Computed values

FeAl3Si2 in I4cm
functional: DFT-r2SCAN
ΔHf: -0.13 eV atom⁻¹

ScTi2N2 in R-3m, No. 166
functional: DFT-r2SCAN
ρ(300 K) for 8 nm × 8 nm wire from r2SCAN: 55.4 μΩ·cm

Ni2Co3O8 in C2/m, No. 12
functional: DFT-r2SCAN
luminous transmittance in daylight (10 nm film): 43 %
quasi-static Q_LSPR (−ε1/ε2) at 633 nm: 0.00
reflectivity at 633 nm: 32 %
absolute reflectance anisotropy between polarizations at 633 nm: 11 points
avg. imaginary dielectric constant from band-to-band transitions (800–2500 nm): 12.1
average C_abs/V of a small sphere in water (λ = 700–1350 nm): 6.7 μm² per μm³

SrHgS2 in R-3m, No. 166
functional: DFT-HSE06
ΔHf: -1.28 eV atom⁻¹

KSmS2 in R-3m, No. 166
functional: DFT-HSE06
ΔHf: -2.07 eV atom⁻¹

SrSnP in P4/nmm, No. 129
functional: DFT-r2SCAN
net magnetization: 0.00 μB/atom

beta-PbO2
functional: DFT-r2SCAN
density ρ: 9.35 g/cm³
decomposition energy (negative if stable): -38 meV atom⁻¹
energy of cohesion: 3.76 eV atom⁻¹
D(EF): 0.045 per eV per atom
observed: density = 9.56 g/cm³ (plattnerite, rutile type), cohesive energy = 232 kcal/mol

CsPO3 in P2_1/c, No. 14
functional: r2SCAN's bands fitted to HSE06's (with spin-orbit coupling)
E_CBM − E_VBM of the bands used (HSE06+SOC): 7.29 eV

chalcopyrite AgGaTe2, temperature: 300
functional: r2SCAN+rVV10
phonon thermal conductivity κph in the direction where it is highest, from the Boltzmann equation with r2SCAN at room temperature: 1.59 W/m·K
κL (avg., isotopically pure, 300 K, r2SCAN-BTE): 1.58 W/m·K
Γ_4ph/Γ_total of heat-carrying phonons at room temperature (r2SCAN, BTE): 26.6 %
cutoff MFP giving half of the total lattice thermal conductivity at room temperature by the BTE with the r2SCAN meta-GGA: 40.2 nm
a-axis lattice thermal conductivity at room temperature (r2SCAN, phonon BTE): 1.59 W/m·K
κL along b at room temperature (r2SCAN, phonon BTE): 1.59 W/m·K
observed: thermal conductivity = 1.94 W/(m K) (polycrystal, 295 K, laser flash)

ZrWMo in Imma, No. 74
functional: DFT-r2SCAN
ΔHf: -0.13 eV atom⁻¹

CsCrV2O7 in P2/c, No. 13
functional: r2SCAN+U
theoretical direct band gap: 1.89 eV
theoretical Eg (with SOC): 1.88 eV

ZrNbN (210) surface in P4/nmm, No. 129
functional: DFT-r2SCAN
surface energy γ: 2.19 J m-2

FePt5Ga2 in Cmmm
functional: DFT-r2SCAN
net magnetization: 0.00 μB/atom

MnPd2 in Pnma, No. 62
functional: DFT-r2SCAN
maximum on-site magnetic moment: 4.16 μB
saturation magnetization: 0.00 T
modulus of the electron spin polarization P(EF): 0.00 %
energy of the lowest non-ferromagnetic order relative to the ferromagnetic state: -87 meV per magnetic atom
observed: ordered moment = 4 μB (orthorhombic, powder, for Mn, sample with 32 at% Mn, neutron diffraction)

Ba2Hf7O16 in R-3, No. 148
functional: DFT-r2SCAN
static relative permittivity: 19.6

Zn2InPN4 in Pmn2_1, No. 31
functional: DFT-r2SCAN
ΔHf: -0.45 eV atom⁻¹

rocksalt SrO in Fm-3m, No. 225
functional: TASK
theoretical difference between the minimum direct gap and the fundamental gap with the TASK functional: 0.08 eV

Zr5Sn3Si in P6_3/mcm, No. 193
functional: r2SCAN+rVV10
V/N: 21.1 Å3/atom

half-Heusler NbCoSb in F-43m
functional: DFT-r2SCAN
V/N: 17.5 Å3/atom

CsSbS2 in P2_1/c, No. 14
functional: HSE06 with spin-orbit coupling
theoretical energy gap: 2.60 eV

Ti5Nb2O14 in Cmmm, No. 65
functional: HSEsol
theoretical direct band gap: 0.70 eV
density ρ: 4.84 g/cm³
decomposition energy (negative if stable): 24 meV atom⁻¹

K2MgS2 in Ibam
functional: DFT-r2SCAN
ΔHf: -1.52 eV atom⁻¹

MgHg in Pm-3m, No. 221
functional: DFT-r2SCAN
V/N: 20.5 Å3/atom
observed: volume = 20.35 Å³/atom (diffraction)

Ba3Ga2O6 in Cmc2_1, No. 36, no spin
functional: DFT-r2SCAN
density ρ: 5.83 g/cm³
energy of cohesion: 5.21 eV atom⁻¹